At the r2SCAN+rVV10 level, CaAlSiH (space group P3m1, trigonal) shows a calculated density of 2.32 g cm⁻³, a decomposition energy (negative if stable) of 5 meV atom⁻¹ and a cohesive energy of the solid of 3.76 eV atom⁻¹.
According to r2SCAN meta-GGA, LiHfOs2H6 (space group Fm-3m, cubic) has a ΔHf of -0.1 eV atom⁻¹.
At the r2SCAN meta-GGA level, AgRe2O8 (space group P-1) (remark: the magnetic order is undecided) shows a magnetic moment per atom of 0.1 Bohr magnetons per atom.
According to r2SCAN+rVV10, PbAu2SeS (space group P212121, orthorhombic) has a calculated density of 9.63 g cm⁻³, a decomposition energy (negative if stable) of 37 meV atom⁻¹ and a cohesive energy of the solid of 3.57 eV atom⁻¹.
At the r2SCAN meta-GGA level, CaGa2Ge2 (space group I4/mmm, tetragonal) shows a volume of 21 Å³/atom.
At the r2SCAN+rVV10 level, VOF (space group Pmmn, orthorhombic) shows a FM stabilisation energy against the most favourable competing order of -4 meV per magnetic atom.
According to DFT (PBE), ThOTe (space group P4/nmm, tetragonal) has a calculated density of 9.46 g cm⁻³, a decomposition energy (negative if stable) of -77 meV atom⁻¹ and a cohesive energy of the solid of 6.55 eV atom⁻¹. Experimentally, ThOTe (P4/nmm) has a density of 9.72 g/cm³ (PbFCl type, X-ray density, X-ray diffraction).
At the HSE06 hybrid DFT level, FePO4 (space group Cmcm, orthorhombic) shows a calculated band gap of 3.5 eV.
According to DFT (PBE), Co2MnS6 (space group P21/c, monoclinic) has a calculated density of 4.91 g cm⁻³, a decomposition energy (negative if stable) of 26 meV atom⁻¹, a cohesive energy of the solid of 4.01 eV atom⁻¹ and a DOS at EF of 0.39 per eV per atom.
At the HSE06 hybrid DFT level, ordered K0.5Na0.5Si (space group C2/c, monoclinic) shows a calculated minimum direct band gap of 1.79 eV.
According to DFT (PBE), AgTaS3 (space group Cmcm) has a volume of 19 Å³/atom. When it is measured, the volume is 18.39 Å³/atom (diffraction).
At the r2SCAN meta-GGA level, BaY2CuO5 (space group Pnma, orthorhombic) shows a spin polarisation of the current along its most favourable direction of 0.0 %, a maximum altermagnetic splitting ΔE_max of 0.00 eV, a mean altermagnetic spin-splitting energy ⟨ΔE⟩ of 0.000 eV and an energy of the lowest non-altermagnetic order relative to the lowest altermagnetic order of -2.9 meV per magnetic atom.
At the r2SCAN meta-GGA level, Sr2BiCoO6 (space group P-1, triclinic) shows a magnetic moment per atom of 0.0 Bohr magnetons per atom.
At the GW (G₀W₀@r2SCAN) level, Ba2RhNbO6 (space group Cmcm, orthorhombic) (start: r²SCAN) shows a calculated band gap of 1.3 eV.
According to r2SCAN+rVV10, Mn2PtGa2 (space group Cmmm, orthorhombic) has a ΔHf of -0.4 eV atom⁻¹.
At the r2SCAN+rVV10 level, K2HgSnSe4 (space group I-42m, tetragonal) shows a B0 of 26 GPa.
According to r2SCAN meta-GGA, LiNiCoF6 (space group P42nm, tetragonal) has a calculated minimum direct band gap of 0.62 eV.
At the r2SCAN meta-GGA level, RaRuPdSb2 (space group P4/nmm) shows a ΔHf of -0.6 eV atom⁻¹.
According to r2SCAN+U, Ni(ClO2)(SeO4) (space group P-1, triclinic) has a volume of 14 Å³/atom.
At the r2SCAN+D3 level, Ca(ClO4)2·4H2O (space group Fddd) shows a calculated density of 2.08 g cm⁻³ and a decomposition energy (negative if stable) of 47 meV atom⁻¹. As measured, Ca(ClO4)2(H2O)4 (P-1) has a density of 2.1 g/cm³.
According to r2SCAN meta-GGA, Na2Ag2F9 (space group C2, monoclinic) has a magnetic moment per atom of 0.0 Bohr magnetons per atom.
At the r2SCAN+U+rVV10 level, MnTiI5 (space group P2/c, monoclinic) shows a calculated density of 4.81 g cm⁻³ and a decomposition energy (negative if stable) of 123 meV atom⁻¹.
At the HSE06 hybrid DFT level, double perovskite Cs2AgGaBr6 shows a calculated minimum direct band gap of 1.05 eV.
According to spin-polarised G₀W₀@HSE06 (with PBE+U's spin-orbit coupling added), cotunnite-type MnF2 (space group Pnma, orthorhombic) has a conduction band edge spin splitting (HSE06+G0W0 with SOC) of 0.00 eV, a SOC-corrected G₀W₀ bandgap (HSE06 starting point) of 7.64 eV and an E(lowest empty d) − E_CBM (G₀W₀/HSE06 + SOC) of 2.26 eV.